First-principles data

GW (G₀W₀@PBE) run on zinc-blende AlP (F-43m) finished: calculated band gap = 2.31 eV [expt.: band gap = 2.5 eV (300 K)]
DFT-LDA run on CdZnSe2 (P3m1) finished: calculated band gap = 0.62 eV [expt.: CdZnSe2 (alloy, F-43m): band gap = 2.1 eV (experimental value quoted from Adachi's 2009 compilation)]
GGA-PBEsol run on LaAlGe (I41md), +3.6% biaxial strain in the (001) plane, other dimensions held finished: calculated band gap = 0.00 eV [expt.: unstrained LaAlGe (body-centred tetragonal, LaPtSi type, I41md): band gap = 0 eV (metallic, no gap)]
GGA-PBE run on BaAlGeH (P3m1), +2% biaxial strain in the (0001) plane, other dimensions held finished: calculated band gap = 0.63 eV
HSE06@PBE run on BaGaGeH (P3m1) finished: calculated band gap = 0.70 eV
GW (G₀W₀@PBE) run on HAlO2 (Pmn21), +3% biaxial strain in the (001) plane finished: calculated band gap = 8.09 eV
PBE0@PBE run on zinc-blende GaAs (F-43m) finished: calculated band gap = 1.94 eV [expt.: band gap = 1.42 eV (cubic, direct)]
PW91 run on BaGe (Cmcm) finished: calculated band gap = 0.00 eV
PBE+D3(BJ) run on AlBN2 (P-4m2) finished: calculated band gap = 3.06 eV
GW (G₀W₀@PBE) run on AlBAs2 (P-4m2), at 2 GPa finished: calculated band gap = 1.18 eV
r²SCAN run on diamond (C), -2% biaxial strain in the (001) plane finished: calculated band gap = 4.01 eV [expt.: C (diamond, Fd-3m): band gap = 5.47 eV (undoped)]
GLLB-SC run on ScAlN2 (R-3m), +1.6% biaxial strain in the (0001) plane, other dimensions held finished: calculated band gap = 2.36 eV
HSE06@PBE run on Cs2AgBiBr6 (Fm-3m) finished: calculated band gap = 2.16 eV [expt.: band gap = 1.95 eV (double perovskite, diffuse reflectance)]
HSE run on h-ScN (P63/mmc) finished: calculated band gap = 1.45 eV [expt.: ScN (Fm-3m): band gap = 0.9 eV]
B3LYP run on MgO (Fm-3m) finished: calculated band gap = 6.92 eV [expt.: band gap = 8.0 eV (probably optical gap)]
DFT-LDA run on TaC (P-6m2), on the lattice of TaN finished: calculated band gap = 0.00 eV